Computed values

Mo$_2$Se$_2$STe, free-standing 2D crystal | r²SCAN | ΔH$_f$: -0.67 eV/atom
Ga$_6$AlInP$_8$ (Pm) | PBE | ΔH$_f$: -0.41 eV/atom
Mg$_2$SnSiN$_4$ (I$\bar{4}$), Mg-site Cu (Cu$_{Mg}$) (site 2 of 2), site fraction 1/8 | PBE | substitutional energy: 3.29 eV
Li$_2$CrO$_3$(010) slab (Cc), 12.7 Å thick | r²SCAN | magnetic moment: 0.33 μ_B/atom
IrPt, (010) film, about 8 Å thick | r²SCAN | D(E) averaged from about 0.2 eV below to about 0.2 eV above E$_F$: 1.275 states/eV per atom
GeBi$_2$Se$_2$Te$_2$ (R3m) | r2SCAN+rVV10 | calculated VBM–CBM gap: 0.46 eV
alpha-quartz beryllium difluoride (P3$_1$21), Be-site Al (Al$_{Be}$), site fraction 1/9 | r²SCAN | total spin moment m$_s$ of the cell: 1 μ_B | highest spin moment of any atom: 0.084 μ_B
2H-SnS2 (P-3m1), sheet, 2 layers | PBE+D3(BJ) | average nearest-neighbour interatomic distance: 2.583 Å | vertical distance between the top and bottom atoms: 8.793 Å | mean layer spacing: 5.829 Å
Mo2Si3C5 (Imm2) | PBEsol | ΔH$_f$: 0.32 eV/atom
ordered In$_{0.5}$Ga$_{0.5}$Se (P3m1), free-standing 2D crystal, layer number N = 1 | PBE+D3(BJ) | cleavage energy: 0.31 J/m2
Hf2ZrCN2 (I4/mmm), Ti substituting for Zr, 1 in 5 | PBEsol | a: 3.199 Å | unit-cell edge length c: 13.70 Å | average of the 6 shortest interatomic distances from the doping site: 2.237 Å | ΔV/V (per-atom volumes): -1.389 %
ordered In$_{0.5}$Ga$_{0.5}$N(010) slab (Cm), 8.4 Å thick | RPBE | EA: 4.46 eV
ordered In$_{0.75}$Ga$_{0.25}$P (P$\bar{4}$3m) | PBE0@PBE | calculated VBM–CBM gap: 1.92 eV; vs measured: In0.75Ga0.25P (P63mc): band gap = 1.6 eV (nanostructure, 10 K, photoluminescence assigned to band-to-band emission)
LiAuSn (P6$_3$/mmc) | PBE | a: 4.743 Å | unit-cell edge length c: 6.144 Å; vs measured: a = 4.671, c = 6.037 Å (X-ray diffraction)
Li$_3$PSe$_2$S$_2$ (Fmm2) | SevenNet-0+D3(BJ) (machine-learned potential) | mean atomic volume: 20.2 A^3/atom
SnSiGe2 (Pm), Sb substituting for Ge (site 4 of 6), 16.7% Sb | rSCAN | D(E) averaged from about 0.4 eV below to about 0.4 eV above E$_F$: 0.249 states/eV per atom